Simulation summary

1. HfBaSi3O9 in P-6c2, No. 188, (0001)-plane biaxial strain: +1.6%: HSE06@PBE calculated minimum direct energy gap 6.466 eV
2. Co in I-43m: DFT (r2SCAN) density of states within about 0.4 eV of the Fermi energy 0.877 states/eV per atom, spin polarization near the Fermi level -72.70 %, maximum local spin moment 2.053 μ_B; vs observed: Co (phase not stated): ordered moment 1.71 μB (for Co, net of 3d and 4s parts, neutron diffraction)
3. ordered Sc0.5Ga0.5N in Pna21, No. 33: hybrid DFT (HSE06) calculated band-gap energy 4.44 eV
4. Sn3In5Au3Sb in Amm2, No. 38, (001) biaxial strain, ε∥ = +1.5%, ε⊥ = 0: DFT (PBE) density of states within about 0.4 eV of the Fermi energy 0.437 states/eV per atom
5. AlGa2P2As in Imm2: revPBE direction-averaged hole mass mh (harmonic mean) 0.200 m_0
6. Pt6CoMn in P4/mmm, No. 123: PET-OMat-S (machine-learned potential) V/N 14.9 Å3/atom
7. La3Si2N3O4 in Immm, No. 71: DFT (PBE) formation energy from the elements -2.17 eV per atom
8. Sn3Si5C4Ge4 in P3m1, No. 156, pressure: 10 GPa: DFT (r2SCAN) density of states within about 0.4 eV of the Fermi energy 0.144 states/eV per atom
9. orthorhombic ZnGeN2 in Pna21, -2% biaxial strain in the (001) plane: MACE-MPA-0 (machine-learned potential) V/N 11.5 Å3/atom; vs observed: unstrained ZnGeN2 (Pna21): volume 11.40 Å³/atom (diffraction)
10. Cr4HfSc in P-3m1, No. 164: DFT (PBE) magnetization M 0.00 μB/atom
11. Ni2NF in P-4m2, No. 115: DFT (PBEsol) (remark: doubtful) formation energy from the elements -0.47 eV per atom
12. WBa3S6 in Fm-3m, No. 225, pressure: 1.5 GPa: PET-OMAD-S (machine-learned potential) V/N 27.6 Å3/atom
13. B1 CdSe: DFT (PBEsol) bulk modulus B0 72 GPa; vs observed: bulk modulus 74 GPa (6-coordinate, high-pressure phase)
14. Li2GeTeO6 in R3, No. 146, (11-20)-plane biaxial strain: -1.5%: DFT (PBE) calculated minimum direct energy gap 2.046 eV; vs observed: unstrained Li2GeTeO6 (R3): band gap 4.65 eV (powder, diffuse reflectance)
15. CdGeS2 in I4/mcm: rev-vdW-DF2 total DOS at the Fermi energy 0.364 states/eV per atom
16. GaIn5Te2Se4, 2D sheet: revPBE (remark: doubtful) conduction band minimum below the vacuum level 3.99 eV